Simulation summary

Q: What does SCAN give for L12 MgAg3?
A: The DOS near EF (about ±0.2 eV) is 0.272 states/eV per atom and the Fermi velocity averaged over the Fermi surface is 12.77 10⁵ m/s.

When unstrained HfS2 (1T, P-3m1) is measured, the highest zone-centre phonon is 340.2 cm⁻¹ (300 K, Raman scattering).
Task: estimate the PBE+D3(BJ) result for 1T-HfS2 [P-3m1] (+1.5% biaxial strain in the (0001) plane) (remark: without LO-TO splitting).
Answer: highest-frequency Γ mode without LO–TO splitting 325 cm^-1

Task: estimate the LDA result for mercury(II) sulfate (HgSO4) [F-43m] (remark: doubtful).
Answer: mh* (harmonic average over directions) 6.409 m₀

Q: What does GGA-PBE give for a 2D sheet of GeCrTe3 (under an in-plane biaxial strain of +4%)?
A: The average nearest-neighbor distance is 2.648 Å, the thickness excluding van der Waals radii is 3.306 Å, the minimum first-shell coordination distance d_min of Cr is 2.813 Å and the maximum first-shell Cr–neighbour separation r_max is 2.813 Å.